r2SCAN meta-GGA gives scheelite-type BaMoO₄ (+1.5% biaxial (001) strain at constant perpendicular cell length) (remark: without LO-TO splitting) a highest Γ-point phonon frequency of 900 cm⁻¹. Experimentally, unstrained BaMoO4 (I41/a) has a highest zone-centre phonon of 892 cm⁻¹ (spontaneous Raman).
r2SCAN meta-GGA predicts that YZnPtGe2 (F222) has a V/N of 18.0 Å³/atom.
SevenNet-l3i5 (machine-learned potential) predicts that Nb2Ti3Mn (R-3m) (remark: doubtful: it relaxed to a cell whose proportions differ from the given one's by over 8%) has a second-order elastic constant C44 of 29.14 GPa, a VRH Poisson's ratio of 0.403, a speed of sound (longitudinal, polycrystalline) of 5.227 km s⁻¹, a shear sound speed (polycrystalline) of 2.108 km s⁻¹ and a Debye temperature from elastic constants of 282.0 K.
GGA-PBEsol gives hexagonal PdIn (P6/mmm) a ρ(300 K) of 9.6 μΩ-cm.
HSE06 hybrid DFT predicts that tetragonal MgPd₅P (P4/mmm) has a calculated VBM–CBM gap of 0.00 eV.
GGA-PBEsol gives BaSrCaWO6 (I-4) an ω_max(Γ) of the simulation cell of 814.0 cm⁻¹.
GGA-PBEsol predicts that trigonal ZrMo₂SiC₄ (P3m1) (+1% biaxial (10-10) strain at constant perpendicular cell length) has a DOS within ~0.2 eV of E_F of 0.348 states/eV per atom, an E(ε) − E(0) of 3.315 meV atom⁻¹ and an average in-plane stress (σ_xx + σ_yy)/2 (tensile > 0) of 4.149 GPa.
r2SCAN+rVV10 predicts that tetragonal Sc₄RuCo (I422) has a formation energy from the elements of -0.30 eV/atom.
AM05 predicts that tetragonal MgPtGa₃ (I4mm) has a DOS within ~0.2 eV of E_F of 0.332 states/eV per atom.
r2SCAN+D3(BJ)-ATM predicts that zinc-blende AlP (+3.6% strain along the [111] axis, no transverse cell relaxation) has a lowest optical-branch frequency at the BZ center (negative for an imaginary mode) of 416.2 cm⁻¹, an average ε_∞ of 7.380, a directionally averaged long-wavelength refractive index of 2.717 and a double refraction (n_e − n_o) of 0.043. As measured, unstrained AlP (F-43m) has an electronic permittivity of 7.5 (300 K). As measured, unstrained AlP (zincblende, F-43m) has a refractive index of 3 (at 500 nm).
GAM gives AlB2-type TaB2 (P6/mmm) a DOS within ~0.4 eV of E_F of 0.307 states/eV per atom, a direction-averaged Drude plasma frequency of 9.300 eV, a free-carrier plasma energy in the ab plane of 8.918 eV, an intraband plasma energy for polarisation parallel to the c axis of 10.02 eV, an orientation-averaged ρλ product of 5.950 10⁻¹⁶ Ω m² and a ρλ figure of merit for basal-plane transport of 6.436 10⁻¹⁶ Ω m².
PET-OMat-S (machine-learned potential) predicts that Nb3Mn (Cmmm) has a formation energy from the elements of 0.04 eV/atom.
r2SCAN+D3(BJ) predicts that orthorhombic Tl₄O₄Cl₂IBr (Fmm2) has a mean interatomic distance between iodine and its 2 nearest neighbouring atoms of 2.885 angstrom.
r2SCAN+rVV10 predicts that PbGe3Si (Imm2) has a formation energy from the elements of 0.18 eV/atom.
HSE06 hybrid DFT predicts that hexagonal NbO (P-6m2) (remark: without LO-TO splitting) has a highest Γ-point phonon frequency of 402 cm⁻¹.
r2SCAN meta-GGA predicts that W2Ni (Cmmm) (on the lattice of W2Mo) (remark: without LO-TO splitting) has a highest Γ-point phonon frequency of 186 cm⁻¹.